Computed values

GGA-PBEsol gives KCl3 (No. 166) a volume of 38.4 Å³ per atom. BEEF-vdW gives VGe (P213) a volume of 14.5 Å³ per atom. r2SCAN+rVV10 gives WCo (No. 123) a volume of 12.7 Å³ per atom. GGA-PBEsol gives Sr2Au2AsPO8 (No. 38) a volume of 14.6 Å³ per atom. GGA-PBEsol gives Sc4Al3N7 (No. 160) a volume of 9.9 Å³ per atom. HISS predicts that La4Ru4Si3Ge (No. 107) has a volume of 21.7 Å³ per atom. When unstrained SiO2 (C2221) is measured, the volume is 15.08 Å³/atom (diffraction). PET-OMAD-S+D3(BJ) (machine-learned potential) gives orthorhombic tridymite (SiO2) (No. 20) ((100) biaxial strain, ε = -1%) a volume of 14.0 Å³ per atom. HSE predicts that CaNi2InZn2 (P-3m1) has a volume of 17.8 Å³ per atom. r²SCAN predicts that SnPb5S2Te4 (Cm) has a volume of 32.3 Å³ per atom. PET-OMat-S+D3(BJ) (machine-learned potential) gives ordered Mg0.75Hg0.25Te (No. 215) a volume of 33.5 Å³ per atom. vdW-DF-cx gives LiIn2AsS2 (No. 119) a volume of 25.0 Å³ per atom. When Nb3As (P42/n) is measured, the volume is 17.22 Å³/atom (diffraction). optPBE-vdW predicts that Nb3As (No. 223) has a volume of 17.1 Å³ per atom. SG4 gives AuScS2 (R-3m) a volume of 22.0 Å³ per atom. r²SCAN predicts that Y8Si5C (No. 82) ((001) biaxial strain, ε = +1.2%) has a volume of 23.8 Å³ per atom. Experimentally, Zr (P63/mmc) has a volume of 23.28 Å³/atom (diffraction). HSE predicts that hcp Zr has a volume of 23.5 Å³ per atom. r²SCAN gives Ta2RhSi2 (No. 127) a volume of 14.7 Å³ per atom. As measured, unstrained VPt3 (I4/mmm) has a volume of 14.36 Å³/atom (diffraction). HSEsol gives D022 VPt3 (No. 139) ([110] axis strained uniaxially by +1.5%) a volume of 14.5 Å³ per atom. OFR2 predicts that BaAgGa3 (No. 107) ((001) biaxial strain, ε = +1.6%) has a volume of 22.7 Å³ per atom. SevenNet-l3i5 (machine-learned potential) predicts that MnCuGa (No. 194) ((11-20) biaxial strain, ε = +2.4%) has a volume of 14.2 Å³ per atom. GGA-PBEsol gives AlBP2 (P-4m2) (+0.5% biaxial strain in the (001) plane) a volume of 15.8 Å³ per atom. Experimentally, Bi3S3O2 (I4/mmm) has a volume of 20.31 Å³/atom (diffraction). rVV10 gives Bi3S3O2 (No. 139) a volume of 21.6 Å³ per atom. In the lab, TiN (Fm-3m) shows a volume of 9.49 Å³/atom (diffraction). HSE predicts that rock-salt TiN (Fm-3m) has a volume of 9.3 Å³ per atom. SevenNet-0 (machine-learned potential) gives BaZn2GeGa (No. 107) a volume of 22.5 Å³ per atom. r2SCAN+rVV10 predicts that Co2P2SeS (P21) has a volume of 13.7 Å³ per atom. Experimentally, LaAg3Al2 (P6/mmm) has a volume of 20.21 Å³/atom (diffraction). r2SCAN+SOC gives LaAg3Al2 (P6/mmm) a volume of 20.2 Å³ per atom. GGA-PBEsol predicts that pyrochlore Lu2Sn2O7 has a volume of 12.4 Å³ per atom. GGA-PBEsol gives Cu2SiO3 (No. 36) a volume of 13.0 Å³ per atom. r²SCAN predicts that ordered Cd0.5Hg0.5Se (No. 156) has a volume of 29.2 Å³ per atom. GFN1-xTB (tight binding) predicts that ordered AlAs0.75Sb0.25 (No. 25) (external pressure of 1.5 GPa) has a volume of 22.1 Å³ per atom. r²SCAN gives CaLaPd2As2 (P-3m1) (+1.2% uniaxial strain along [11-20]) a volume of 21.9 Å³ per atom. PET-OMAD-S (machine-learned potential) gives SnCuGe (No. 216) a volume of 19.3 Å³ per atom. HSE predicts that CsRbH2I4 (No. 97) has a volume of 42.0 Å³ per atom.